Simulation summary

Q: What does DFT-r2SCAN give for a neutral missing Si atom in Hg2SiTe4 [I-42m, No. 121] (35-atom supercell)?
A: The theoretical maximum gap around the Fermi energy is 0.461 eV and the theoretical energy gap between occupied and unoccupied states is 0.000 eV.

Task: estimate the DFT-r2SCAN result for a neutral In vacancy (site 1 of 4) in In4GaAlP6 [P3m1] (48-atom cell).
Answer: theoretical maximum gap around the Fermi energy 0.760 eV and theoretical energy gap between occupied and unoccupied states 0.000 eV

Q: What does DFT-HSE06 give for HgLiCsTe2 [I-4m2, No. 119]?
A: The theoretical maximum gap around the Fermi energy is 1.478 eV and the theoretical energy gap between occupied and unoccupied states is 1.478 eV.

Task: estimate the DFT-HSE06 result for Cd incorporated on the In sublattice (site 1 of 2) in In2LaCsI6 [R3, No. 146] (dopant: Cd, 12.5%).
Answer: theoretical maximum gap around the Fermi energy 1.202 eV, theoretical energy gap between occupied and unoccupied states 0.725 eV, cell spin magnetic moment 1 Bohr magnetons and maximum local spin moment 0.503 Bohr magnetons

Task: estimate the r2SCAN+D4 result for Ce incorporated on the Th sublattice in a sheet of Th2S2SeH2 (dopant: Ce, 25%).
Answer: theoretical maximum gap around the Fermi energy 1.331 eV and theoretical energy gap between occupied and unoccupied states 1.331 eV

Task: estimate the DFT-HSE06 result for S incorporated on the O sublattice (next to 1 Ge, 1 Hf and 1 Sn) in SnHfGe2O8 [C2/m, No. 12] (site fraction 1/24).
Answer: theoretical maximum gap around the Fermi energy 2.955 eV and theoretical energy gap between occupied and unoccupied states 2.955 eV

Task: estimate the DFT-HSE06 result for AlGa4InSb6 [Pm, No. 6].
Answer: theoretical maximum gap around the Fermi energy 0.756 eV and theoretical energy gap between occupied and unoccupied states 0.756 eV

Q: What does DFT-HSE06 give for Zn incorporated on the Cd sublattice (next to 4 Se) in HgCd4S3Se2 [Cm, No. 8] (site fraction 1/12)?
A: The theoretical maximum gap around the Fermi energy is 1.328 eV and the theoretical energy gap between occupied and unoccupied states is 1.328 eV.

Task: estimate the HISS+SOC result for SnSi7C8 [C2, No. 5].
Answer: theoretical maximum gap around the Fermi energy 2.818 eV and theoretical energy gap between occupied and unoccupied states 2.818 eV

Q: What does DFT-HSE06 give for tetragonal scheelite VBiO4 [I41/a, No. 88]?
A: The theoretical maximum gap around the Fermi energy is 3.411 eV and the theoretical energy gap between occupied and unoccupied states is 3.411 eV.

Q: What does DFT (LDA) give for Ru incorporated on the Ge sublattice in MgGeO3 ilmenite (dopant: Ru, 25%) (remark: doubtful)?
A: The theoretical maximum gap around the Fermi energy is 1.606 eV.
When undoped MgGeO3 (Pbca) is measured, the optical gap is 5.68 eV (polycrystal, 295 K, diffuse reflectance).

Q: What does DFT-HSE06 give for F substituting for O (site 1 of 7) in Al2Ti2GeO9 [C2/m] (1 in 18)?
A: The theoretical maximum gap around the Fermi energy is 2.769 eV, the theoretical energy gap between occupied and unoccupied states is 1.396 eV, the cell spin magnetic moment is 1 Bohr magnetons and the maximum local spin moment is 0.401 Bohr magnetons.

Q: What does DD-r2SCANH give for Lu2Si2O7 [C2/m, No. 12]?
A: The theoretical maximum gap around the Fermi energy is 8.243 eV and the theoretical energy gap between occupied and unoccupied states is 8.243 eV.
In the lab, it shows an optical gap of 7.15 eV (10 K, exciton peak in synchrotron VUV luminescence excitation).

Task: estimate the DFT-HSE06 result for Al5InAs3Sb3 [P3m1, No. 156].
Answer: theoretical maximum gap around the Fermi energy 0.483 eV and theoretical energy gap between occupied and unoccupied states 0.483 eV

Q: What does LDA (VWN) give for a 2D sheet of Mo2WSe3Te3?
A: The theoretical maximum gap around the Fermi energy is 1.324 eV and the theoretical energy gap between occupied and unoccupied states is 1.324 eV.

Q: What does DFT-PBEsol give for Al substituting for B in GaBNP [Pmc21] (1 in 8)?
A: The theoretical maximum gap around the Fermi energy is 0.489 eV and the theoretical energy gap between occupied and unoccupied states is 0.489 eV.

Q: What does DFT-HSE06 give for Mo incorporated on the Sn sublattice in chalcopyrite SnCdAs2 [I-42d, No. 122] (site fraction 1/8)?
A: The theoretical maximum gap around the Fermi energy is 0.572 eV, the theoretical energy gap between occupied and unoccupied states is 0.572 eV, the cell spin magnetic moment is 2 Bohr magnetons and the maximum local spin moment is 1.647 Bohr magnetons.
Experiment gives undoped SnCdAs2 (chalcopyrite, I-42d) a band gap of 0.26 eV (0 K).

Task: estimate the DFT-HSE06 result for Ru substituting for Zr in reidite (ZrSiO4) [I41/a] (1 in 4) (remark: doubtful).
Answer: theoretical maximum gap around the Fermi energy 2.178 eV
In experiments on undoped ZrSiO4 (I41/amd), the band gap is 7.1 eV (estimate from synchrotron-excited luminescence spectra).

Q: What does DFT-HSE06 give for P incorporated on the O sublattice (5-fold site) in Al2BaO4 [P6322, No. 182] (site fraction 1/24)?
A: The theoretical maximum gap around the Fermi energy is 2.790 eV, the theoretical energy gap between occupied and unoccupied states is 1.089 eV, the cell spin magnetic moment is 1 Bohr magnetons and the maximum local spin moment is 0.343 Bohr magnetons.
In the lab, Al2BaO4 (P63) shows an optical gap of 6.5 eV (roughly, at 10 K, by ultraviolet excitation spectroscopy, on a powder).

Task: estimate the PBE0 result for Ba2In2O5 [Ima2].
Answer: theoretical maximum gap around the Fermi energy 2.986 eV and theoretical energy gap between occupied and unoccupied states 2.986 eV
Measurements on it find an optical gap of 2.94 eV (at an unstated temperature, by diffuse reflectance spectroscopy, on a polycrystal).

Q: What does r2SCAN+D3(BJ) give for a neutral Se-on-Ga antisite (site 1 of 4) in Ga4Al4Se7S [P3m1] (48-atom cell)?
A: The theoretical maximum gap around the Fermi energy is 0.532 eV and the theoretical energy gap between occupied and unoccupied states is 0.000 eV.

Task: estimate the LAK result for LaKGeSe4 [P21, No. 4].
Answer: theoretical maximum gap around the Fermi energy 2.351 eV and theoretical energy gap between occupied and unoccupied states 2.351 eV

Q: What does B3LYP give for MoCs3O3F3 [R3, No. 146]?
A: The theoretical maximum gap around the Fermi energy is 5.989 eV and the theoretical energy gap between occupied and unoccupied states is 5.989 eV.

Q: What does r2SCAN+rVV10 give for As incorporated on the S sublattice (site 1 of 5) in Pt2Sn3S10 [C2/m, No. 12] (site fraction 1/30)?
A: The theoretical maximum gap around the Fermi energy is 0.880 eV and the theoretical energy gap between occupied and unoccupied states is 0.129 eV.